Calculated properties

NiAs-type TiSe (P63/mmc), -2% biaxial strain in the (11-20) plane by rVV10 → atomic volume 17.5 Å^3/atom [measured: unstrained TiSe (P63/mmc): volume 17.06 Å³/atom (diffraction)]
Na$_8$Se$_3$S (Pm-3m) by PBEsol+D3(BJ) (remark: doubtful: it includes the strain energy of another functional's geometry) → formation energy -1.08 eV per atom
La$_2$W$_4$Pb$_3$SiC$_2$ (I4mm) by DFT (PBEsol) → atomic volume 19.2 Å^3/atom
Cd$_3$HgS$_2$Te$_2$ (P3m1), uniaxial ε_[0001] = +2%, ε$_⊥$ = 0 by DFT (PBEsol) (remark: without LO-TO splitting) → ω$_{max}$(Γ) 265 cm⁻¹
Ta2VMnCo2 (C2/m) by r²SCAN+rVV10 (remark: doubtful) → formation energy -0.19 eV per atom
Zr$_4$CuZn (P4/mmm) by r2SCAN meta-GGA → minimum optical phonon frequency ω$_{min}$ at the Γ point (imaginary modes negative) 79.92 cm⁻¹
MgCdSi2As4 (I-4), -1.2% uniaxial strain along [110] by r2SCAN meta-GGA → atomic volume 23.5 Å^3/atom
MgCdZn2Se4 (P3m1) by WC (remark: doubtful: it includes the strain energy of another functional's geometry) → formation energy -0.76 eV per atom